{"compound": "CHfSeZr", "space_group": "P63mc, hexagonal", "method": "DFT (r2SCAN)", "formation energy per atom [eV per atom]": -1.4}
{"compound": "Ir3SnV2", "space_group": "P4/mmm, tetragonal", "method": "DFT (r2SCAN)", "density [g/cm^3]": 14.95, "mean nearest-neighbour distance [Å]": 2.672, "a-axis length [Å]": 2.832, "unit cell dimension c [Å]": 11.04, "mean Sn-site bond distance (CN = 12) [Å]": 2.853}
{"compound": "HfMnSb2", "space_group": "P-3m1, trigonal", "method": "hybrid DFT (HSE06)", "magnetic moment per atom [μ_B/atom]": 1.2}
{"compound": "Ir5V3", "space_group": "Amm2, orthorhombic", "method": "MS-B86bl", "remark": "doubtful: it includes the strain energy of another functional's geometry", "formation energy per atom [eV per atom]": -0.5}
{"compound": "Ba3GaPd3Si2Zn3", "space_group": "Cm, monoclinic", "method": "DFT-PBEsol", "DOS near EF (about ±0.4 eV) [states/eV per atom]": 0.580}
{"compound": "NbNiO6V", "space_group": "P1, triclinic", "method": "DFT (r2SCAN)", "remark": "without LO-TO splitting", "top zone-centre optical mode [cm⁻¹]": 894}
{"compound": "InLa2", "space_group": "I4/mmm, tetragonal", "method": "DFT (LDA)", "formation energy per atom [eV per atom]": -0.4}
{"compound": "Mg2Cd2HgTe5", "space_group": "R3m", "method": "DD-RSH-CAM+SOC", "calculated band-gap energy [eV]": 1.3}
{"compound": "Cd4S5Sn", "space_group": "I4/mmm, tetragonal", "system": "pressurized to 0.5 GPa", "method": "PET-OMAD-S (machine-learned potential)", "volume per atom [Å³/atom]": 20}
{"compound": "CdCu2Se4Si", "space_group": "I-42m, tetragonal", "method": "MACE-MPA-0 (machine-learned potential)", "softest optical mode frequency at q = 0 (negative if unstable) [cm⁻¹]": 47.93}
{"compound": "In2Ti3W", "space_group": "P4/mmm, tetragonal", "method": "DFT-PBEsol", "softest optical mode frequency at q = 0 (negative if unstable) [cm⁻¹]": 90.61, "ab-plane electron-phonon resistivity at room temperature [uOhm cm]": 58.70, "λ": 0.334, "electronic mean free path at room temperature [nm]": 3.931}
{"compound": "Rb2AuCuSe2", "space_group": "C2/m", "method": "SOGGA11", "formation energy per atom [eV per atom]": -0.7}
{"compound": "BeSe2Te3Zn4", "space_group": "Cm, monoclinic", "system": "pressurized to 2 GPa", "method": "DFT-PBEsol", "remark": "without LO-TO splitting", "top zone-centre optical mode [cm⁻¹]": 502}
{"compound": "KO2Rh", "space_group": "Fd-3m, cubic", "method": "TASK", "electron effective mass [m₀]": 2.85}
{"compound": "CdPb4Se6Sn", "space_group": "P-3m1, trigonal", "method": "B1WC", "calculated minimum direct band gap [eV]": 0.793}
{"compound": "C2Cr2Sr", "space_group": "I4/mmm, tetragonal", "method": "DFT-PBEsol", "softest optical mode frequency at q = 0 (negative if unstable) [cm⁻¹]": 87.46}
{"compound": "thortveitite (scandium disilicate)", "space_group": "C2/m, monoclinic", "system": "+2.4% (001) biaxial strain, out-of-plane dimension fixed", "method": "hybrid DFT (HSE06)", "calculated band-gap energy [eV]": 6.1}
{"compound": "TaAgNi2", "space_group": "I4/mmm", "method": "DFT-PBEsol", "remark": "without LO-TO splitting", "top zone-centre optical mode [cm⁻¹]": 235}
{"compound": "Nb6PdPt", "space_group": "Pm-3, cubic", "method": "hybrid DFT (HSE06)", "calculated band-gap energy [eV]": 0.0}
{"compound": "BaGa4Si3", "space_group": "P4/mmm", "method": "hybrid DFT (HSE06)", "DOS near EF (about ±0.2 eV) [states/eV per atom]": 0.208}
{"compound": "SrMgTe2", "space_group": "R-3m", "method": "DFT (LDA)", "mh* (harmonic average over directions) [m₀]": 0.282, "modulus of rigidity (Hill average) [GPa]": 25.88, "modulus of elasticity (Hill average) [GPa]": 65.36, "C11 [GPa]": 76.95, "C12 [GPa]": 28.44}
{"compound": "In2Lu2S", "space_group": "R-3m, rhombohedral", "system": "constrained to the Sc2In2S lattice", "method": "DFT (r2SCAN)", "softest optical mode frequency at q = 0 (negative if unstable) [cm⁻¹]": 50.81}
{"compound": "CaO7Sn2Zr", "space_group": "C2, monoclinic", "method": "hybrid DFT (HSE06)", "electron effective mass [m₀]": 0.48}
{"compound": "lithium orthoniobate", "space_group": "I4/mmm, tetragonal", "method": "hybrid DFT (HSE06)", "calculated minimum direct band gap [eV]": 2.717}
{"compound": "AuIn2", "space_group": "Fm-3m, cubic", "system": "under uniaxial strain of +0.8% in the [111] direction", "experiment": "unstrained AuIn2 (Fm-3m): volume = 22.91 Å³/atom (diffraction)", "method": "hybrid DFT (HSE06)", "volume per atom [Å³/atom]": 24}
{"compound": "Ag2Se3Si", "space_group": "Cmc21, orthorhombic", "method": "DFT (r2SCAN)", "formation energy per atom [eV per atom]": -0.3}
{"compound": "AlFe2Zr2", "space_group": "Immm, orthorhombic", "system": "under uniaxial strain of -3% in the [100] direction", "method": "DFT (r2SCAN)", "DOS near EF (about ±0.2 eV) [states/eV per atom]": 0.676, "elastic strain energy [meV per atom]": 5.772, "uniaxial stress (tension positive) [GPa]": -3.773}
{"compound": "CaSbSn2", "space_group": "P4/mmm, tetragonal", "method": "PET-OMat-S (machine-learned potential)", "remark": "without LO-TO splitting", "top zone-centre optical mode [cm⁻¹]": 161}
{"compound": "LiPr2O3H", "space_group": "Immm", "method": "MACE-MPA-0 (machine-learned potential)", "remark": "without LO-TO splitting", "top zone-centre optical mode [cm⁻¹]": 1403}
{"compound": "Al3RhSn2Y3", "space_group": "P-62m, hexagonal", "method": "MS-B86bl", "DOS near EF (about ±0.2 eV) [states/eV per atom]": 0.272}
{"compound": "Y4Au3Li", "space_group": "P4/mmm", "system": "-2.4% biaxial strain in the (001) plane", "method": "hybrid DFT (HSE06)", "DOS near EF (about ±0.2 eV) [states/eV per atom]": 0.464, "elastic strain energy [meV per atom]": 12.65, "mean in-plane stress (negative in compression) [GPa]": -3.478}
{"compound": "BaMgZnGa2", "space_group": "I-4m2", "system": "+1% uniaxial strain along [110]", "method": "DFT (LDA)", "DOS near EF (about ±0.2 eV) [states/eV per atom]": 0.465}